DFT results

Q: What does PET-OMat-S (machine-learned potential) give for α′-Ag₃In (space group Pm-3m) (+3.6% uniaxial strain along [111])?
A: The atomic volume is 19.3 Å³/atom.
Experimentally, unstrained Ag3In (Pm-3m) has a volume of 17.79 Å³/atom (diffraction).

Q: What does SevenNet-0 (machine-learned potential) give for Pb₂CdSTe₂ (space group I4/mmm)?
A: The Voigt–Reuss–Hill shear modulus is 11.91 GPa, the Hill Young's modulus E_H is 30.94 GPa, the second-order elastic constant C11 is 50.21 GPa, the second-order elastic constant C12 is 28.23 GPa, the second-order elastic constant C13 is 2.11 GPa and the second-order elastic constant C33 is 66.39 GPa.

Task: estimate the B1WC result for Na2BePbP2 (space group P3m1) (-3% biaxial strain in the (0001) plane, other dimensions held).
Answer: theoretical lowest direct bandgap 1.165 eV, strain energy 19.57 meV/atom and average in-plane stress (tensile positive) -4.981 GPa

Task: estimate the DFT-LDA result for Mn₆BGe₂ (space group P-62m) (+1.5% uniaxial strain along [11-20]).
Answer: theoretical energy band gap 0.00 eV

Task: estimate the HSE result for La₄RuNi₃ (space group Pmm2) (remark: doubtful: it relaxed to a cell whose proportions differ from the given one's by over 8%).
Answer: density of electronic states g(E) within roughly 0.2 eV on either side of the Fermi level 0.577 states/eV per atom

Q: What does r²SCAN give for Nb₂P (space group Pnma)?
A: The atomic volume is 15.8 Å³/atom.
Measurements on Nb2P (Pmma) find a volume of 15.89 Å³/atom (diffraction).

Q: What does GGA-PBEsol give for tetragonal perovskite SrRuO₃ (space group I4/mcm)?
A: The atomic volume is 11.9 Å³/atom.
Experimentally, SrRuO3 (Pnma) has a volume of 12.08 Å³/atom (diffraction).

Q: What does GGA-PBEsol give for Ga₂AlB₂As₅ (space group Cm) (-0.5% biaxial strain in the (010) plane)?
A: The strain energy is 0.709 meV/atom and the average in-plane stress (tensile positive) is -1.109 GPa.

Q: What does GGA-PBEsol give for Sc₂OsPd (space group P4/mmm) (on the lattice of Sc2OsNi)?
A: The density of electronic states g(E) within roughly 0.2 eV on either side of the Fermi level is 0.280 states/eV per atom, the Voigt–Reuss–Hill shear modulus is 81.32 GPa, the Hill Young's modulus E_H is 214.0 GPa, the second-order elastic constant C11 is 305.5 GPa, the second-order elastic constant C12 is 146.5 GPa and the second-order elastic constant C13 is 134.7 GPa.

Task: estimate the HSE result for CuZnAs (space group P6₃mc) (remark: doubtful).
Answer: theoretical lowest direct bandgap 0.259 eV

Task: estimate the r2SCAN+D3(BJ) result for C₁₈H₈N₄S₂ (space group C2/m) (at 1 GPa).
Answer: theoretical lowest direct bandgap 0.768 eV

Task: estimate the r2SCAN+D3(BJ) result for C₁₈H₄F₄N₄S₄ (space group P-1) (at 3 GPa).
Answer: atomic volume 10.5 Å³/atom
When C18H4F4N4S4 (P-1) at ambient pressure is measured, the volume is 12.15 Å³/atom (93 K, diffraction).

Q: What does GGA-PBEsol give for half-Heusler ErNiSb?
A: The ΔH_f is -0.85 eV per atom.

Task: estimate the MACE-MPA-0 (machine-learned potential) result for Co2Sn3 (space group P-4c2) (-1% biaxial strain in the (001) plane).
Answer: atomic volume 17.9 Å³/atom

Task: estimate the r²SCAN result for Mo3Si4C7 (space group R3m) (at 5 GPa).
Answer: unit-cell edge length a 3.081 Å, length of lattice vector c 56.87 Å, density 5.161 g/cc, mean nearest-neighbour distance 1.902 Å, shortest C nearest-neighbour distance 1.852 Å and maximum first-shell C–neighbour separation r_max 2.095 Å

Q: What does HSE give for BeZn₄Se₅ (space group I-4) (on the lattice of BeCd4Se5)?
A: The theoretical energy band gap is 1.97 eV.

Q: What does r²SCAN give for CsNaPdSi₂ (space group P-6m2)?
A: The atomic volume is 37.0 Å³/atom.

Q: What does r²SCAN give for PdGe₂ (space group Cmce)?
A: The density of electronic states g(E) within roughly 0.4 eV on either side of the Fermi level is 0.335 states/eV per atom, the Voigt–Reuss–Hill shear modulus is 33.16 GPa, the Hill Young's modulus E_H is 90.80 GPa, the Poisson's ratio (Hill) is 0.369, the longitudinal acoustic velocity (polycrystalline average) is 4.466 km s⁻¹ and the polycrystalline transverse sound velocity is 2.034 km s⁻¹.

Q: What does HSE give for In₆Ga₂N (space group Fm-3m)?
A: The ΔH_f is 0.29 eV per atom.

Task: estimate the vdW-DF2 result for W (space group Im-3m).
Answer: atomic volume 17.1 Å³/atom
Experiment gives W (Im-3m) a volume of 15.85 Å³/atom (298 K, diffraction).

Task: estimate the PET-OMat-S (machine-learned potential) result for Lu₃NiGa₂Mg₃ (space group P-62m) (remark: without LO-TO splitting).
Answer: maximum zone-center phonon frequency (no LO-TO splitting) 280 cm⁻¹

Q: What does r²SCAN give for Pd₅Cd (space group C2/m)?
A: The density is 11.48 g/cc, the mean nearest-neighbour distance is 2.784 Å, the unit-cell edge length a is 4.855 Å, the b-axis lattice constant is 8.403 Å, the length of lattice vector c is 4.855 Å and the interaxial angle β in the conventional cell is 109.8 °.

Task: estimate the r²SCAN result for HfSn₂ (space group Cmcm) (+3% shear strain between [001] and [010]).
Answer: mean nearest-neighbour distance 2.947 Å, shortest Hf nearest-neighbour distance 2.981 Å and maximum first-shell Hf–neighbour separation r_max 3.368 Å

Task: estimate the PET-OMat-S (machine-learned potential) result for FeRh₂Zn (space group P4/mmm) (remark: without LO-TO splitting).
Answer: maximum zone-center phonon frequency (no LO-TO splitting) 242 cm⁻¹

Task: estimate the r²SCAN result for SnGe₂STe₂ (space group P-3m1) (at 1 GPa).
Answer: theoretical energy band gap 0.00 eV

Task: estimate the PET-OMat-S (machine-learned potential) result for KCoGaF₆ (space group P312) (remark: without LO-TO splitting).
Answer: maximum zone-center phonon frequency (no LO-TO splitting) 481 cm⁻¹

Task: estimate the HSE result for ordered Sn₀.₅Ge₀.₅Pb₂ (space group P-3m1) (at 2 GPa).
Answer: density of electronic states g(E) within roughly 0.4 eV on either side of the Fermi level 0.188 states/eV per atom

Q: What does GGA-PBEsol give for CaZnOTe (space group P63mc) (on the lattice of SrZnOTe)?
A: The Voigt–Reuss–Hill shear modulus is 16.62 GPa, the Hill Young's modulus E_H is 42.25 GPa, the second-order elastic constant C11 is 74.41 GPa, the second-order elastic constant C12 is 29.09 GPa and the second-order elastic constant C13 is 9.20 GPa.

Task: estimate the HSE06+D3 result for TiZr₃SSe₇ (space group P3m1).
Answer: unit-cell edge length a 3.706 Å, length of lattice vector c 24.89 Å, density 5.082 g/cc, mean nearest-neighbour distance 2.628 Å, shortest Ti nearest-neighbour distance 2.579 Å and maximum first-shell Ti–neighbour separation r_max 2.580 Å

Task: estimate the SG4 result for Ni₃HgAl₂ (space group P4/mmm) (on the lattice of Ni3ZnAl2).
Answer: theoretical energy band gap 0.00 eV

Task: estimate the HSE result for CaCr₂O₅ (space group P2₁/m) (remark: not the ground state; doubtful).
Answer: theoretical energy band gap 0.98 eV

Task: estimate the HSE result for CaTa₇O₉ (space group P4/mmm) (remark: without LO-TO splitting).
Answer: maximum zone-center phonon frequency (no LO-TO splitting) 703 cm⁻¹